| Formula | Symmetry | Case | Method | Remark | Result | experiment |
|---|---|---|---|---|---|---|
| Sc2MnAuC | P4/mmm, tetragonal | - | DFT (PBEsol) | not the ground state; doubtful | largest on-site spin moment 1.350 Bohr magnetons; MAE per atom (> 0 for easy axis) -0.114 meV atom⁻¹; magnetocrystalline anisotropy energy density (positive for an easy axis) -1.214 MJ/m³ | - |
| YNiO2 | P4/mmm, tetragonal | fixed LaNiO2 cell | DFT (PBEsol) | doubtful | largest on-site spin moment 0.166 Bohr magnetons | - |
| FeNiF6 | R-3, rhombohedral | pressurized to 2 GPa | HSE06 hybrid DFT | doubtful: the run may have ended in a false, metastable or unconverged electronic or spin state | largest on-site spin moment 4.174 Bohr magnetons | - |
| RbFeO6I | P312 | - | SCAN | - | largest on-site spin moment 1.689 Bohr magnetons | - |
| VS2 | P-6m2 | on the lattice of MoS2 | HSE06+D3(BJ) | - | largest on-site spin moment 1.145 Bohr magnetons | - |
| Rb2VF4 | I4/mmm | spins parallel | r2SCAN meta-GGA | - | largest on-site spin moment 2.259 Bohr magnetons | - |
| Na2MnF6 | P-31m, trigonal | AFM stacking of FM (10-10) layers | r2SCAN meta-GGA | - | largest on-site spin moment 2.575 Bohr magnetons; energy relative to the FM-initialized state -0.13 meV per Mn atom | - |
| CuMnO2 | P-1, triclinic | - | DFT-LDA | - | largest on-site spin moment 3.760 Bohr magnetons | ordered moment 3.03 μB (triclinic low-temperature crednerite (C-1 setting), for Mn, 4 K, neutron powder diffraction) |
| Mn6S4SeTe | Cm | +0.5% uniaxial strain along [001] | HSE06 hybrid DFT | not the ground state | largest on-site spin moment 4.599 Bohr magnetons; strain energy Es 0.090 meV atom⁻¹; σ_uniaxial (tensile > 0) 0.232 GPa | - |
| VSe5 | Cmcm, orthorhombic | AFM stacking of FM (001) layers | HSE06+D3(BJ) | - | largest on-site spin moment 1.409 Bohr magnetons | - |
| CsFeF6 | R-3m, rhombohedral | - | r2SCAN+SOC | - | largest on-site spin moment 2.510 Bohr magnetons; maximum absolute local orbital moment 0.002 Bohr magnetons | - |
| UPt2Si2 | I4/mmm, tetragonal | - | HSE06 hybrid DFT | - | largest on-site spin moment 2.423 Bohr magnetons | UPt2Si2 (P4/nmm): ordered moment 1.67 μB (for U) |
| cobalt oxyfluoride | P41212, tetragonal | magnetic moments in a 90° spiral | DFT (PBEsol) | - | largest on-site spin moment 1.670 Bohr magnetons; energy referenced to the solution from a parallel initial spin alignment -39.51 meV per Co atom | - |
| potassium tetrafluoromanganate(II) | Fmmm, orthorhombic | - | HSE06 hybrid DFT | - | largest on-site spin moment 4.615 Bohr magnetons | K2MnF4 (K2NiF4 type, I4/mmm): ordered moment 4.54 μB (single crystal, for Mn, 4.2 K, neutron scattering) |
| HgMn6Se7 | I-4m2, tetragonal | - | MS1 | - | largest on-site spin moment 4.514 Bohr magnetons | - |
| antifluorite potassium hexachlororhenate | Fm-3m, cubic | uniaxially strained by +1.5% along [001] | DFT (PBEsol) | not the ground state | largest on-site spin moment 2.293 Bohr magnetons; strain energy Es 0.231 meV atom⁻¹; σ_uniaxial (tensile > 0) 0.251 GPa | unstrained K2ReCl6 (Fm-3m): ordered moment 2.7 μB (for Re, neutron diffraction) |
| Sr3CuTiO6 | C2/c, monoclinic | - | DFT (PBEsol) | - | largest on-site spin moment 0.515 Bohr magnetons | - |
| CsRbMgCrH6 | P3m1, trigonal | ferromagnetically ordered | DFT-LDA | - | largest on-site spin moment 1.764 Bohr magnetons | - |
| tetragonal gadolinium niobate | - | (001) plane strained biaxially by -1.2% | r2SCAN meta-GGA | - | largest on-site spin moment 6.749 Bohr magnetons | - |
| strontium nickelate | Pm-3m, cubic | - | AM05+U | doubtful | largest on-site spin moment 1.099 Bohr magnetons | - |
| H4MnAs3NS6 | R3, rhombohedral | (0001) plane strained biaxially by +2.25%, remaining dimensions unchanged | HSE06 hybrid DFT | - | largest on-site spin moment 4.573 Bohr magnetons; strain energy Es 3.551 meV atom⁻¹; avg. in-plane stress (+ = tension) 1.251 GPa | - |
| Mn2SbN | P-6m2, hexagonal | - | HSEsol | not the ground state | largest on-site spin moment 4.191 Bohr magnetons | - |
| LiLa2RuO6 | P21/c | -1% uniaxial strain along [100] | r2SCAN meta-GGA | - | largest on-site spin moment 2.011 Bohr magnetons; strain energy Es 0.634 meV atom⁻¹; σ_uniaxial (tensile > 0) -1.496 GPa | unstrained LiLa2RuO6 (P21/c): ordered moment 2.2 μB (for Ru, give or take 0.2, by neutron diffraction) |
| MnPt3O8 | R-3m, rhombohedral | - | LDA (VWN) | - | largest on-site spin moment 2.678 Bohr magnetons | - |
| zircon-type gadolinium vanadate | - | uniaxially strained by -2.4% along [001] | r2SCAN meta-GGA | - | largest on-site spin moment 6.750 Bohr magnetons; strain energy Es 7.148 meV atom⁻¹; σ_uniaxial (tensile > 0) -6.904 GPa | - |
| MgMn4Se2Te3 | I-4m2, tetragonal | ferromagnetically ordered | r2SCAN meta-GGA | - | largest on-site spin moment 4.486 Bohr magnetons | - |
| BaNi4InO7 | F-43m, cubic | spin arrangement: tetrahedral | DFT (PBEsol) | - | largest on-site spin moment 1.242 Bohr magnetons; density of states N(E) averaged over approximately EF ± 0.4 eV 0.821 states/eV per atom | - |
| Ba2MnO3 | P-3m1 | at 16 GPa | SCAN | - | largest on-site spin moment 4.490 Bohr magnetons | - |
| TlCrF6 | R-3, rhombohedral | - | SOGGA11-X | - | largest on-site spin moment 2.862 Bohr magnetons | - |
| LuVPO | Pmma, orthorhombic | - | r2SCAN meta-GGA | - | largest on-site spin moment 2.045 Bohr magnetons | - |
| strontium iron niobate | C2/m, monoclinic | - | r2SCAN meta-GGA | not the ground state | largest on-site spin moment 4.093 Bohr magnetons | - |
| Ca2CoO3 | Immm, orthorhombic | fixed Ca2MnO3 cell | HSE06 hybrid DFT | - | largest on-site spin moment 2.702 Bohr magnetons | - |